Simulation summary

Crystal  Symmetry  Functional  Mean atomic volume [Å³/atom]  measured
BaS  P6₃/mmc, No. 194  r2SCAN meta-GGA  33.1  BaS (Fm-3m): volume = 32.58 Å³/atom (diffraction)
InBO3  P-31c  HSE06 hybrid DFT  10.5  InBO3 (R-3c): volume = 10.36 Å³/atom (296 K, diffraction)
monoclinic Ca₂Nb₂O₇  -  r2SCAN meta-GGA  12.7  volume = 12.75 Å³/atom (diffraction)
LiLu15Ti7MoO40  P1  r2SCAN meta-GGA  13.9  -
Al₃Ir₃Si₂W  Cmmm, No. 65  r2SCAN meta-GGA  13.5  -
AsP₃Zr₅  Cm, No. 8  r2SCAN meta-GGA  20.2  -
Fe₁₁SiY  Imm2, No. 44  DFT (PBEsol)  12.0  -
Ge₂S₅Sc₂  P-3m1, No. 164  r2SCAN+rVV10  20.6  -
Ba2Cu2ThSe5  C2/m  HSE06 hybrid DFT  27.0  -
BaO₁₆Sr₇Zn₈  Pm, No. 6  HSEsol  13.6  -
RuW17S36  Amm2  r2SCAN+rVV10  18.1  -
SrNiSi4O10  P4/ncc  HSE06 hybrid DFT  13.6  -
CdHg₂SSeTe  Cc, No. 9  r2SCAN+rVV10  29.4  -
AlF₆Nd  R-3, No. 148  r2SCAN meta-GGA  14.6  -
(CH4)(S8)  P4/n  r2SCAN+D4  19.2  -
LaCu31O48  R3  r2SCAN+U  9.6  -
Co₂ScSi₂Ti  P2₁/m, No. 11  r2SCAN meta-GGA  13.8  -
InLiS₅Zn₃  P1, No. 1  r2SCAN meta-GGA  20.8  -
Ba₂NO₇Ti₄  I4/mmm, No. 139  r2SCAN meta-GGA  12.7  -
Cs₂S₃Sn  C2/c, No. 15  r2SCAN meta-GGA  34.4  -
BaF₆Ir  R-3, No. 148  HSE06 hybrid DFT  15.0  volume = 14.38 Å³/atom (293 K, diffraction)
Mg₄Se₃Te  P-6m2, No. 187  r2SCAN meta-GGA  22.0  -
Rh₆TiZr  P6₃/mmc, No. 194  r2SCAN meta-GGA  14.6  -
SiSmTl  Cmcm, No. 63  r2SCAN+rVV10  24.3  -